Task: estimate the HSE06 result for trigonal InCd2Cs3Br8 [P-3m1, no. 164].
Answer: computed least direct gap 3.23 eV and computed band gap with spin-orbit coupling 2.72 eV

Q: What does HSE06 give for monoclinic SnTlKSe2 [C2/m, no. 12]?
A: The computed least direct gap is 1.60 eV, the computed band gap with spin-orbit coupling is 1.32 eV and the computed least direct gap with spin-orbit coupling is 1.55 eV.

Q: What does HSE06 give for triclinic YAsSe4 [P-1, no. 2]?
A: The computed least direct gap is 1.39 eV and the computed band gap with spin-orbit coupling is 1.32 eV.

Q: What does HSE06 give for tetragonal Sr2SiO3Cl2 [I4/m, no. 87]?
A: The computed least direct gap is 6.69 eV and the computed band gap with spin-orbit coupling is 6.69 eV.

Q: What does HSE06 give for monoclinic Al2Se3 [Cc, no. 9]?
A: The computed least direct gap is 2.91 eV and the computed band gap with spin-orbit coupling is 2.88 eV.
As measured, it has a band gap of 3.1 eV.

Task: estimate the HSE06 result for monoclinic HgMnSe2O8 [C2/m, no. 12].
Answer: computed least direct gap 2.43 eV and computed band gap with spin-orbit coupling 2.27 eV

Task: estimate the HSE06 result for triclinic C3H9Li2NO7S [P-1, no. 2].
Answer: computed least direct gap 7.24 eV and computed band gap with spin-orbit coupling 7.20 eV

Task: estimate the r²SCAN result for trigonal Tc2AgNaO8 [P-3m1, no. 164].
Answer: computed least direct gap 2.42 eV

Q: What does HSE06 give for Na3LiCoTeO6 [C2]?
A: The computed least direct gap is 3.48 eV and the computed band gap with spin-orbit coupling is 3.43 eV.

Task: estimate the HSE06 result for trigonal W2ScRbO8 [P-3m1, no. 164].
Answer: computed least direct gap 5.82 eV, computed band gap with spin-orbit coupling 5.70 eV and computed least direct gap with spin-orbit coupling 5.77 eV

Q: What does HSE06 give for monoclinic V4MnO12 [C2, no. 5]?
A: The computed least direct gap is 2.95 eV.

Task: estimate the HSE06 result for monoclinic OsSe2 [C2/m, no. 12].
Answer: computed least direct gap 1.27 eV, computed band gap with spin-orbit coupling 0.95 eV and computed least direct gap with spin-orbit coupling 1.15 eV

Task: estimate the GW (G0W0 from r2SCAN) result for triclinic Ti3Sc4O12 [P1, no. 1].
Answer: computed least direct gap 4.91 eV, quasiparticle weight at valence top 0.75 and quasiparticle weight at conduction bottom 0.74

Task: estimate the HSE06 result for rhombohedral ordered Hf0.75Ti0.25Se2 [R-3m, no. 166].
Answer: computed least direct gap 0.69 eV, computed band gap with spin-orbit coupling 0.48 eV and computed least direct gap with spin-orbit coupling 0.48 eV

Q: What does r2SCAN+rVV10 give for triclinic C12H18N4O6U [P-1, no. 2]?
A: The computed least direct gap is 2.04 eV and the computed band gap with spin-orbit coupling is 1.89 eV.

Q: What does HSE06 give for rhombohedral SrMg3C4O12 [R32, no. 155]?
A: The computed least direct gap is 6.98 eV and the computed band gap with spin-orbit coupling is 6.95 eV.